{"formula": "CdCl2-type nickelous chloride", "sg": "#166", "xc": "PBE+U", "Ni spin moment [μB]": 1.70, "experiment": "ordered moment = 2.11 μB (for Ni)"}
{"formula": "millerite (NiS)", "sg": "R3m", "xc": "r2SCAN0", "Ni spin moment [μB]": 1.35, "experiment": "NiS (B8, P63/mmc): ordered moment = 1.5 μB (for Ni, 0 K)"}
{"formula": "CdCl2-type NiI2", "sg": "R-3m", "xc": "LAK", "Ni spin moment [μB]": 1.49, "experiment": "ordered moment = 1.6 μB (for Ni, 4.2 K, neutron diffraction)"}
{"formula": "orthorhombic Ruddlesden–Popper La-4310", "sg": "#64", "xc": "RPBE", "Ni spin moment [μB]": 1.11}
{"formula": "NiPS3", "sg": "C2/m", "xc": "r2SCAN0", "Ni spin moment [μB]": 1.65, "experiment": "ordered moment = 1.05 μB (for Ni, by neutron diffraction)"}
{"formula": "inverse spinel NiFe2O4", "sg": "Imma", "xc": "PBE0", "Ni spin moment [μB]": 1.67, "Fe spin moment [μB]": 4.00, "experiment": "NiFe2O4 (inverse spinel, Fd-3m): ordered moment = 2.22 μB (for Ni, octahedral B site, neutron diffraction), ordered moment = 4.86 μB (for Fe, tetrahedral A site, neutron diffraction)"}
{"formula": "Ni5Pr", "sg": "#191", "xc": "BEEF-vdW", "remark": "4f moments left out", "Ni spin moment [μB]": 0.41}
{"formula": "CoLi3MnNiO6", "sg": "#5", "xc": "HSE06", "Ni spin moment [μB]": 1.68, "Mn spin moment [μB]": 2.64}
{"formula": "pyrite-type nickel diselenide", "sg": "#205", "xc": "AM05", "Ni spin moment [μB]": 0.00}
{"formula": "lithium nickel phosphate (LiNiPO4)", "sg": "#62", "xc": "HSE06", "Ni spin moment [μB]": 1.74, "experiment": "ordered moment = 2.2 μB (olivine, for Ni)"}
{"formula": "barium nickel tungstate (Ba2NiWO6)", "sg": "#225", "xc": "r2SCAN+D3", "Ni spin moment [μB]": 1.68, "experiment": "ordered moment = 2.3 μB (perovskite, for Ni, neutron diffraction)"}
{"formula": "spinel nickel(II) chromite", "sg": "#227", "xc": "HSE06+D3", "remark": "D3 may have made this false", "Ni spin moment [μB]": 1.68, "Cr spin moment [μB]": 2.43, "experiment": "NiCr2O4 (Fddd): ordered moment = 1.83 μB (for Ni, 2 K, neutron powder diffraction), ordered moment = 1.49 μB (for Cr, 2 K, neutron powder diffraction)"}
{"formula": "Ni31Si12", "sg": "#150", "xc": "HSEsol", "Ni spin moment [μB]": 0.00}
{"formula": "Heusler Ni2MnSn", "sg": "Fm-3m", "xc": "r2SCAN0", "Ni spin moment [μB]": 0.42, "Mn spin moment [μB]": 4.23}
{"formula": "columbite nickel(II) niobate", "xc": "PBE0", "Ni spin moment [μB]": 1.72}
{"formula": "γ-dinickel orthosilicate", "xc": "B3LYP", "Ni spin moment [μB]": 1.69, "experiment": "Ni2SiO4 (Pnma): ordered moment = 2.08 μB (for Ni, 2 K, neutron powder diffraction)"}
{"formula": "Mo3Ni2O8", "sg": "#186", "xc": "revPBE+D3", "remark": "D3 may have made this false", "Ni spin moment [μB]": 1.50, "experiment": "ordered moment = 1.47 μB (hexagonal, polar honeycomb M2Mo3O8 type, single crystal, for Ni, 2 K, single-crystal neutron diffraction)"}
{"formula": "Ni2TiIn", "sg": "Fm-3m", "xc": "HSE06", "Ni spin moment [μB]": 0.18, "Ti spin moment [μB]": 0.29}
{"formula": "trinickel tetrasulfide (Ni3S4)", "sg": "#227", "xc": "r2SCAN0", "Ni spin moment [μB]": 1.62}
{"formula": "cubic antiperovskite CMgNi3", "xc": "RPBE", "Ni spin moment [μB]": 0.00}
{"formula": "dwornikite (NiSO4·H2O)", "xc": "HSEsol", "Ni spin moment [μB]": 1.73}
{"formula": "trinickel tellurate (Ni3TeO6)", "sg": "#146", "xc": "PBE", "Ni spin moment [μB]": 1.50, "experiment": "ordered moment = 1.93 μB (for Ni, 1.5 K, neutron powder diffraction)"}
{"formula": "cubic nickelous oxide", "xc": "RPBE", "Ni spin moment [μB]": 1.41, "experiment": "ordered moment = 1.8 μB (for Ni, neutron diffraction)"}
{"formula": "CaCu5-type lanthanum pentanickel", "xc": "r2SCAN+D3", "Ni spin moment [μB]": 0.48}
{"formula": "nickelous sulfate (NiSO4)", "sg": "#63", "xc": "MS2", "Ni spin moment [μB]": 1.67, "experiment": "ordered moment = 2.1 μB (CrVO4 type, for Ni, neutron diffraction)"}
{"formula": "Heusler Ni2TiGa", "sg": "Fm-3m", "xc": "r2SCAN+D3", "Ni spin moment [μB]": 0.00, "Ti spin moment [μB]": 0.00}
{"formula": "trirutile-type nickel tantalate", "xc": "r2SCAN+D3", "Ni spin moment [μB]": 1.65, "experiment": "ordered moment = 1.93 μB (for Ni, at 2 K, by neutron diffraction, on a powder)"}
{"formula": "pyrite-type NiS2", "sg": "Pa-3", "xc": "revTPSS", "Ni spin moment [μB]": 0.96, "experiment": "ordered moment = 1.17 μB (for Ni)"}
{"formula": "wolframite nickel tungsten oxide", "xc": "PBEsol", "Ni spin moment [μB]": 1.43, "experiment": "ordered moment = 2.25 μB (single crystal, for Ni, single-crystal neutron diffraction)"}
{"formula": "LaNiO2", "sg": "#123", "xc": "BLYP", "Ni spin moment [μB]": 0.71}
{"formula": "Heusler AlNi2Zr", "xc": "BLYP", "Ni spin moment [μB]": 0.00}
{"formula": "NiCO3", "sg": "R-3c", "xc": "LDA", "Ni spin moment [μB]": 1.44, "experiment": "ordered moment = 1.9 μB (for Ni, at 4.5 K, by neutron diffraction, on a powder)"}